C10H12N2 (P21/c): calculated and measured properties

### Volume
| source | value | notes |
|---|---|---|
| r2SCAN+D3(BJ) | 8.434 Å³/atom | calculated |
| rVV10 | 8.494 Å³/atom | calculated |
| r2SCAN+rVV10 | 8.34 Å³/atom | calculated |
| measured | 9.28 Å³/atom | 298 K, diffraction |